Calculated properties

## Ga2Al5N7 (C2/m), (100) surface, 9.1 Å film
r2SCAN+D3(BJ)+SOC results
remark: doubtful: the cells may differ in a second way, such as a distortion that only some of them made, so their differences needn't come from the stated change
CBM depth below vacuum: 2.60 eV

## MgAgSe₂O₆ (C2/m), Bi_{Se} defect, site fraction 1/6
LDA results
remark: doubtful: it includes the strain energy of another functional's geometry
substitution energy: 0.97 eV

## SrCaInN (Cmcm), (001) surface, 9.9 Å film
PBEsol results
density of states N(E) averaged over approximately EF ± 0.2 eV: 0.489 states/eV per atom

## InCrO₃ (R-3), (10-11)-oriented surface, t_film = 8.6 Å
mBEEF results
CBM depth below vacuum: 4.80 eV

## Cs₂Ge₃Te₅ (C2/m)
PET-OMat-S+D3(BJ) (machine-learned potential) results
incompressibility: 19 GPa

## BaSrMgTaO6 (F-43m), Zr substituting for Sr, 1 in 4
HSE06 results
density of states N(E) averaged over approximately EF ± 0.4 eV: 0.403 states/eV per atom

## Mg₂ZrAgAuGa₂ (P2/m)
LAK results
remark: doubtful
optical constant k at λ = 589 nm: 2.308

## LaY2Li2Ag (I4mm)
PBEsol results
calculated bandgap energy: 0.00 eV

## Ba₂Cu₄SnSb₃ (P-4m2), v_{Cu}⁰ defect (site 1 of 3), supercell size: 30 atoms, reference: pure elements
PET-OMAD-S (machine-learned potential) results
formation energy: 0.26 eV

## CaRh₂GeP (I4mm)
PBEsol results
ΔEf: -0.96 eV per atom

## Be₂SnGeP₄ (I-4), (100)-oriented surface, t_film = 5.3 Å
PBEsol results
remark: doubtful: the cells may differ in a second way, such as a distortion that only some of them made, so their differences needn't come from the stated change
E_surf: 0.93 J/m^2

## MgCd2HgSe4 (I-42m)
PET-OMat-S (machine-learned potential) results
ΔEf: -0.67 eV per atom

## α-dirubidium telluride, (001)-oriented surface, t_film = 10.9 Å
PBEsol results
ionization potential: 3.22 eV
measured: Rb2Te (phase not stated): ionisation energy 3.7 eV (photoemission threshold)

## Ca₂Mg₆Y (P6/mmm), (11-20)-oriented surface, t_film = 13.6 Å
r2SCAN+SOC results
E_vac − EF: 3.67 eV

## Au₃Zn (P-6m2), (11-20)-oriented surface, t_film = 7.3 Å
PBEsol results
E_surf: 1.13 J/m^2

## Al₅Se₈ (F-43m), (001)-oriented surface, t_film = 15.6 Å
PET-OMat-S (machine-learned potential) results
E_surf: 0.04 J/m^2

## CsMg4Bi3 (P4/mmm), Zn substituting for Mg, 1 in 16
HISS results
calculated width of the largest electronic gap close to EF: 1.303 eV
calculated electronic gap between occupied and empty levels: 1.303 eV

## Au₃GaAl₂ (P2₁/m), Au_{Ga}⁰ defect, 24-atom simulation cell
LDA results
density of states N(E) averaged over approximately EF ± 0.4 eV: 0.285 states/eV per atom

## Bi₂Se₃ (bismuth triselenide) (P2₁/m), (100)-oriented surface, t_film = 14.4 Å
HSE06 results
CBM depth below vacuum: 4.40 eV

## Au₃Ge₂ (P-1), (100)-oriented surface, t_film = 14.7 Å
HSE06 results
remark: doubtful: it includes the strain energy of another functional's geometry
E_surf: 0.54 J/m^2

## CdMg4O5 (I-4)
MACE-MPA-0 (machine-learned potential) results
shear modulus (VRH average): 40.33 GPa
modulus of elasticity (Hill average): 106.5 GPa
single-crystal elastic constant C11: 140.2 GPa
single-crystal elastic constant C12: 68.99 GPa
single-crystal elastic constant C13: 84.81 GPa
single-crystal elastic constant C33: 127.3 GPa

## InGa4P5 (R3m)
PBEsol results
V/N: 21.1 A^3/atom

## Ag₂GeS₃ (P2₁/c)
TM results
calculated bandgap energy: 1.19 eV
measured: Ag2GeS3 (Cmc21): band gap 1.98 eV (optical absorption edge)

## Ag₃P₁₁ (Cm), Pb_{P} defect (site 5 of 7), site fraction 1/22
rev-vdW-DF2 results
remark: doubtful: it includes the strain energy of another functional's geometry
substitution energy: 1.01 eV